{"compound": "MgSn", "space_group": "Fm-3m, #225", "method": "r²SCAN", "density [g/cm³]": 4.52, "cohesive energy [eV/atom]": 2.35, "states at Fermi level [per eV per atom]": 0.596}
{"compound": "LiScTiO4", "space_group": "Pmc21, #26", "method": "HSE", "theoretical band gap [eV]": 4.35}
{"compound": "CdSe (cadmium(II) selenide)", "space_group": "Cmcm, #63", "method": "r2SCAN+rVV10", "theoretical least direct gap [eV]": 1.01, "measured": "CdSe (P63mc): band gap = 1.75 eV (n-type)"}
{"compound": "V2MoO8", "space_group": "P1", "method": "r2SCAN+rVV10", "net moment [μB per atom]": 0.00}
{"compound": "InOCl", "space_group": "Pmmn", "method": "HSEsol", "volume [Å³ per atom]": 20.4}
{"compound": "BaFe(CO3)2", "space_group": "C2/m, #12", "method": "r2SCAN+U", "net moment [μB per atom]": 0.00}
{"compound": "perovskite BaUS3", "method": "r2SCAN+rVV10", "volume [Å³ per atom]": 28.1, "measured": "volume = 27.70 Å³/atom (100 K, diffraction)"}
{"compound": "Ag2BaGeS4", "space_group": "I-42m, #121", "method": "HSE", "volume [Å³ per atom]": 24.0, "measured": "volume = 23.36 Å³/atom (diffraction)"}
{"compound": "C4H2P2OCl4", "space_group": "P-421m", "method": "r2SCAN+D4", "theoretical least direct gap [eV]": 3.58}
{"compound": "Tl3W2Br9", "space_group": "Cm, #8", "method": "r2SCAN+rVV10", "volume [Å³ per atom]": 29.5}
{"compound": "Eu2SeF2", "space_group": "P-3m1, #164", "method": "r2SCAN+rVV10", "density [g/cm³]": 6.72, "energy above competing phases [meV/atom]": 33, "cohesive energy [eV/atom]": 5.24}
{"compound": "AmCrB4", "space_group": "Cmmm, #65", "method": "r²SCAN", "density [g/cm³]": 9.25, "cohesive energy [eV/atom]": 5.59, "states at Fermi level [per eV per atom]": 0.467}